Calculated properties

CaSe2 (C2/c) by r²SCAN+rVV10 => V/N 25.4 Å^3/atom
Ba₅IrBi₂ (Pnma) by r²SCAN+rVV10 => V/N 39.2 Å^3/atom
Sr₄GeP₄ (P4₂/nmc) by r²SCAN+rVV10 => V/N 27.0 Å^3/atom
Pd₈Ga₂B (C2/m) by r2SCAN => V/N 14.2 Å^3/atom
La₆YGa₂ (C2/m) by r2SCAN => V/N 32.3 Å^3/atom
Sr2Ca3Pt4 (P21/c) by r2SCAN => V/N 25.0 Å^3/atom
La₃Zn₂Al₇ (R3̄m) by r2SCAN => V/N 20.6 Å^3/atom
RbTlAl₂Br₈ (R3̄) by r²SCAN+rVV10 => V/N 34.0 Å^3/atom
Pb₂V₃O₉ (P1) by r²SCAN+U => V/N 13.6 Å^3/atom; vs experiment: volume = 13.55 Å³/atom (293 K, diffraction)
Sr₃Pd₂Sb₃ (Cmcm) by r²SCAN+rVV10 => V/N 26.7 Å^3/atom
RbSi₃BO₈ (C2) by r2SCAN => V/N 12.9 Å^3/atom
La₆YMg (P4/mmm) by r2SCAN => V/N 36.0 Å^3/atom
BaSrF4 (R-3m) by r2SCAN => V/N 18.0 Å^3/atom
Cu₂ICl (I4̄2d) by r2SCAN => V/N 23.1 Å^3/atom
KIn₅Br₆ (C2/m) by r²SCAN+rVV10 => V/N 35.2 Å^3/atom
Zr4RhCu (Cmmm) by r2SCAN => V/N 19.3 Å^3/atom
InSn₂Te₃ (P3̄m1) by r²SCAN+rVV10 => V/N 30.9 Å^3/atom
Na₃Ca₂USe₆ (C2/m) by r²SCAN+rVV10 => V/N 25.5 Å^3/atom
Ca₃Th₂HfP₆ (C2/m) by r2SCAN => V/N 24.2 Å^3/atom
Y3Rh2AuZn3 (P-62m) by r2SCAN => V/N 19.4 Å^3/atom
KDyO₂ (R3̄m) by r2SCAN => V/N 16.0 Å^3/atom
La2TiRh4Ge3 (P-4m2) by r2SCAN => V/N 18.7 Å^3/atom
Mg₂Pd₈In (C2/m) by r2SCAN => V/N 15.6 Å^3/atom
Sr3Fe2(SeO3)6 (R-3c) by r²SCAN+U => V/N 15.3 Å^3/atom
Ti₂TaCo₃ (P4/mmm) by r2SCAN => V/N 13.7 Å^3/atom
La₄Rh₃Ga₁₆ (P4/mmm) by r2SCAN => V/N 19.5 Å^3/atom
CoRh₉Ir₂ (P4/mmm) by r2SCAN => V/N 13.6 Å^3/atom
Tl₂PbHg₂Se₄ (C2/m) by r²SCAN+rVV10 => V/N 28.7 Å^3/atom
Cr₃Rh₄Ir (I4/mmm) by r2SCAN => V/N 13.6 Å^3/atom
Rb2K3IO6 (C2/m) by r2SCAN => V/N 17.9 Å^3/atom
Tl₂PdAs₂Se₆ (P3̄) by r²SCAN+rVV10 => V/N 26.0 Å^3/atom
ScHf₂Zr₄Ti (P4/mmm) by r2SCAN => V/N 22.4 Å^3/atom